compound  symmetry  case  method  remark  result  measured
Mn2BiSb3  Fmm2  -  HSE06  -  net magnetic moment μ 1.25 μB per atom  -
RbAg2TlSe2  P-3m1  -  PBEsol  -  formation energy from the elements -0.44 eV atom⁻¹  -
CS₂  Pbcn  pressurized to 6 GPa  SG4  -  electron effective mass 0.76 m_e  -
Ti₃ZrHf₄O₄  Cm  +1.6% (010) biaxial strain  r²SCAN+rVV10  -  density of states within about 0.4 eV of the Fermi energy 0.323 states/eV per atom  -
CsCl-type AgLa  Pm-3m  -  r2SCAN  -  formation energy from the elements -0.28 eV atom⁻¹  -
ZnNiCo₂Zr₄  R3̄m  -  PBEsol  -  C33 168.8 GPa; C44 23.17 GPa; VRH Poisson's ratio 0.425; polycrystalline longitudinal sound velocity 4.777 km/s; transverse acoustic velocity vT in polycrystalline form 1.729 km/s; θD from the mean sound velocity 231.4 K  -
MoTiW₂S₈  P3m1  +1.6% biaxial strain parallel to (0001), zero out-of-plane strain  r²SCAN+rVV10  -  energy difference ΔE with respect to the unstrained lattice 7.769 meV atom⁻¹; mean in-plane normal stress in the tension-positive convention 4.316 GPa  -
YMg₄Se₅  I4/mmm  -  r2SCAN  -  formation energy from the elements -1.52 eV atom⁻¹  -
OsZr₂Si₂  C2/m  fixed Zr₂FeSi₂ cell  vdW-DF3-opt1  -  density of states within about 0.2 eV of the Fermi energy 0.455 states/eV per atom  -
SnMg₇  P6̄m2  -  HSE06  -  V/N 22.7 Å³/atom  -
C40 WSi₂  -  uniaxial strain ε = -1% along [0001]  M06-2X  -  theoretical E_gap 2.56 eV  WSi2 (hexagonal, P6222): band gap = 0.4 eV (film, resistivity vs temperature)
Nb2MnFeIr2Al2  P-4m2  -  r2SCAN  -  density of states within about 0.2 eV of the Fermi energy 0.737 states/eV per atom; spin polarization near EF 12.97 %; largest local spin magnetic moment μ_spin 3.632 μ_B  -
MgLiAsO₄  I4̄  -  SevenNet-0 (machine-learned potential)  -  Voigt–Reuss–Hill shear modulus 21.87 GPa; isotropic Young's modulus in the Voigt–Reuss–Hill (VRH) scheme 57.33 GPa; C11 73.48 GPa; C12 34.04 GPa; C13 43.52 GPa; C33 65.37 GPa  -
Hf2Ir2Co2InAl  P-4m2  -  PET-OMat-S (machine-learned potential)  -  Voigt–Reuss–Hill shear modulus 64.34 GPa; isotropic Young's modulus in the Voigt–Reuss–Hill (VRH) scheme 172.3 GPa; C11 281.6 GPa; C12 92.09 GPa; C13 155.8 GPa; C33 231.1 GPa  -
HgPbSeTe  P2/m  -  r2SCAN  -  density of states within about 0.2 eV of the Fermi energy 0.226 states/eV per atom  -
NiCoRu₂Sr₄Si₄  P1  -  HSE06  doubtful: it includes the strain energy of another functional's geometry  formation energy from the elements -0.53 eV atom⁻¹  -
SnY₄AsS₂  P2/m  fixed Y₄SnSbS₂ cell  HSE06  -  θD from the mean sound velocity 329.6 K  -
ordered MnAl₁.₅Ga₁.₅  C222  -  LDA  -  net magnetic moment μ 0.41 μB per atom  -
MnN  I4/mmm  +1% (001) biaxial strain  TM  -  density of states within about 0.4 eV of the Fermi energy 0.384 states/eV per atom; largest local spin magnetic moment μ_spin 3.270 μ_B; energy difference ΔE with respect to the unstrained lattice 2.626 meV atom⁻¹; mean in-plane normal stress in the tension-positive convention 2.582 GPa  unstrained MnN (theta-MnN, tetragonally distorted NaCl type, I4/mmm): ordered moment = 3.3 μB (for Mn, 300 K, neutron powder diffraction)
AuCu3  Pmm2  -  OFR2  -  589 nm reflectivity 68.34 %; refractive index at 589 nm 1.642; extinction coefficient at 589 nm 3.711; refractive index at 193 nm 1.233; extinction coefficient at 193 nm 1.422  -
AlAsO₄  Cmcm  -  HSE06  -  formation energy from the elements -2.05 eV atom⁻¹  AlAsO4 (P3121): formation enthalpy = -1431.1 kJ/mol (298.15 K)
Pb₆STe₅  C2/m  -1% (010) biaxial strain  r2SCAN  doubtful  direction-averaged hole mass mh (harmonic mean) 0.132 m_e  -
ZnHg₄SeTe₄  I4̄m2  +2% biaxial strain parallel to (001), zero out-of-plane strain  SOGGA  -  energy difference ΔE with respect to the unstrained lattice 7.359 meV atom⁻¹; mean in-plane normal stress in the tension-positive convention 1.819 GPa  -
Ga₅SiTe₄  I4/m  -  r²SCAN+SOC  doubtful: it includes the strain energy of another functional's geometry  formation energy from the elements -0.11 eV atom⁻¹  -
NbTaSc  P3m1  -  MS1  -  density of states within about 0.2 eV of the Fermi energy 1.197 states/eV per atom; average Fermi velocity 3.013 10⁵ m/s  -
Hf3ZrSb2As2  P-3m1  P-3m1 order with 5% unlike pairs  PBEsol  -  V/N 21.3 Å³/atom  -
Sc₃AgAs₂Te₂  P4̄m2  -  optPBE-vdW  -  formation energy from the elements -0.80 eV atom⁻¹  -
Sn₂SrRb₂Te₄  C2/m  -  r2SCAN  -  electron effective mass 0.26 m_e  -
Fe₂Ca₂Ge₂C  C2/m  -  PET-OMat-S (machine-learned potential)  -  incompressibility 73 GPa  -
NiPd₃Ti₂Ge₃  Amm2  +3% (001) biaxial strain  r2SCAN  -  length of lattice vector a 3.817 Å; unit-cell parameter b 11.63 Å; c 6.333 Å; density ρ 8.170 g/cc; mean nearest-neighbour (NN) spacing 2.514 Å; distance from germanium to the closest atom in its first coordination shell 2.441 Å  -
CdZnSr₄Ge₄O₂S₁₂  P4̄  -  HSE06  -  V/N 23.8 Å³/atom  -
NiCoCeP₂  P4/nmm  -  SevenNet-l3i5 (machine-learned potential)  -  formation energy from the elements -1.08 eV atom⁻¹  -